Formula, Space group, System, Functional, Remark, Result, experiment
CaCl2-type CaBr2, Pnnm, -, LDA, -, CBM effective mass 0.72 mₑ, -
ordered GeS0.5Se0.5, -, "sheet, -2.4% biaxial strain in its plane", PBEsol, doubtful, CBM effective mass 0.22 mₑ, -
epsilon-FeSi-type NiSi, -, -, r2SCAN, -, VRH Poisson's ratio 0.395; isotropic aggregate V_P 6.379 km/s; isotropic aggregate V_S 2.659 km/s; Debye temperature from elastic constants 401.0 K, "NiSi (Pnma): Debye temperature = 497 K (single crystal, calorimetric, T^3 term of the low-temperature specific heat)"
ordered Cd0.5Zn0.5Se0.5Te0.5, R3m, -, r2SCAN, -, mean atomic volume 28.7 Å3/atom, -